DFT results

monoclinic ZnWO4 was studied in PBE, where its clamped-ion dielectric permittivity ε(∞) equals 5.23. zincblende GaAs was studied in PBE0, where its clamped-ion dielectric permittivity ε(∞) equals 10.7. As measured, it has an electronic permittivity of 10.89 (listed as refractive index squared). ZrTe3O8 (Ia-3) was studied in HSE06, where its clamped-ion dielectric permittivity ε(∞) equals 3.96. orthorhombic MgTe2O5 (Pbcn, orthorhombic) was studied in r²SCAN+D3, where its clamped-ion dielectric permittivity ε(∞) equals 4.21. ZnCr2O4 (Fd-3m) was studied in PBE+D3, where its clamped-ion dielectric permittivity ε(∞) equals 6.07. rhombohedral B4C (lattice parameters and atomic positions from r2SCAN+rVV10) was studied in r2SCAN, where its clamped-ion dielectric permittivity ε(∞) equals 7.85. B2 CsI (lattice parameters and atomic positions from r2SCAN+rVV10) was studied in r²SCAN with spin-orbit coupling, by independent particles and with the shift to HSE06's gap, where its clamped-ion dielectric permittivity ε(∞) equals 3.37. When it is measured, the electronic permittivity is 3 (CsCl type, infrared reflectivity oscillator fit). Within HSE06+D3, sellaite (MgF2) is found to have a clamped-ion dielectric permittivity ε(∞) of 1.92. Experimentally, it has an electronic permittivity of 1.9 (rutile). Within r2SCAN, Mg2Si (Fm-3m) (on the r2SCAN+D4 structure) is found to have a clamped-ion dielectric permittivity ε(∞) of 12.7. When it is measured, the electronic permittivity is 13.3 (300 K, quoted from Madelung's handbook). corundum-type Mg4Ta2O9 (P-3c1, trigonal) was studied in revPBE+D3, where its clamped-ion dielectric permittivity ε(∞) equals 3.79. Within r²SCANh, Ca3Ga3TaSi2O14 (P321) is found to have a clamped-ion dielectric permittivity ε(∞) of 3.16. Within HSE06, wolframite NiWO4 is found to have a clamped-ion dielectric permittivity ε(∞) of 4.86.